tetragonal Mg4ZnO5 (I4/mmm, #139); revPBE+D3(BJ); effective mass of electrons 0.35 m0
orthorhombic BaZn2As2 (Pnma, #62), (010) facet, film thickness 6.3 Å; revPBE+D3(BJ) (remark: doubtful: it includes the strain energy of another functional's geometry); surface energy per unit area 0.99 J m-2
monoclinic VW2Ge6 (C2/m, #12); PBE; heat of formation -0.01 eV/atom
orthorhombic WMoSe4 (Pmma, #51); PBE0@PBE; computed lowest direct band-gap energy E_dir 2.221 eV; vs experiment: WMoSe4 (alloy, P63/mmc): smallest direct gap = 1.56 eV (optical absorption at room temperature)
monoclinic HfTiGe2Te8 (Cm, #8), two-dimensional crystal, 1-layer; rVV10; cleaving energy 0.46 J m-2
monoclinic Li2Au3Sn (C2/m, #12), (010) facet, film thickness 4.2 Å; PBE; surface energy per unit area 0.62 J m-2
monoclinic In5P3As2 (Cm, #8), Pb incorporated on the In sublattice (site 3 of 3), sublattice concentration 1/15; PBEsol; energy of substitution 1.29 eV
tetragonal In3AsSb2 (I-4m2, #119); PBE; a 4.596 Å; c lattice constant 19.41 Å; density 5.372 g/cm³; nearest-neighbor distance averaged over all atoms 2.791 Å; minimum distance between any two atoms 2.731 Å
tetragonal gamma-lithium aluminum oxide, (001) facet, film thickness 6.3 Å; PBE; surface energy per unit area 1.54 J m-2
AlB2-type HfB2 (P6/mmm); PBEsol; DOS near EF (about ±0.4 eV) 0.088 states/eV per atom; ħω_p (directional average) 4.760 eV; unscreened plasma energy in the basal plane 4.835 eV; c-axis Drude plasma frequency 4.606 eV; mean ρ0 × λ over crystal directions 21.50 10⁻¹⁶ Ω m²; basal-plane resistivity scaling figure of merit (ρ0λ) 20.85 10⁻¹⁶ Ω m²
tetragonal CeCu2Ge2 (I4/mmm, #139); r2SCAN; maximum local spin moment 0.632 Bohr magnetons; vs experiment: ordered moment = 0.74 μB (for Ce, incommensurate magnetic structure, neutron diffraction)
willemite-II silicon nitride, neutral N monovacancy, 28-atom simulation cell; PBE0; computed largest gap near EF 2.448 eV; computed energy separation between the highest filled and lowest empty states 0.000 eV; net magnetic moment of the simulation cell (spin only) 1 Bohr magnetons; maximum local spin moment 0.096 Bohr magnetons; vs experiment: undoped Si3N4 (amorphous): band gap = 5.0 eV (298 K)